DFT results

BiPO4 (space group P21/m) by r2SCAN+rVV10 => incompressibility 73 GPa [lab value: BiPO4 (P21/c): bulk modulus = 117 GPa (high-pressure powder X-ray diffraction)]
cubic K2SiH6 (space group Fm-3m) by r2SCAN+rVV10 => highest Γ-point phonon frequency without LO–TO splitting 1816 1/cm, position of the strongest Raman peak between 120 and 400 cm⁻¹ 137 1/cm, absolute Raman efficiency of the dominant line in the 120–400 cm⁻¹ window 33.6 10⁻⁹ per cm and steradian, integrated intensity of the strongest Raman peak between 120 and 400 cm⁻¹ relative to the whole spectrum 4 %, total Raman efficiency S_tot in the 120–400 cm⁻¹ window without LO lines 33.6 10⁻⁹ per cm and steradian [lab value: highest zone-centre phonon = 1739 cm⁻¹ (powder, Raman)]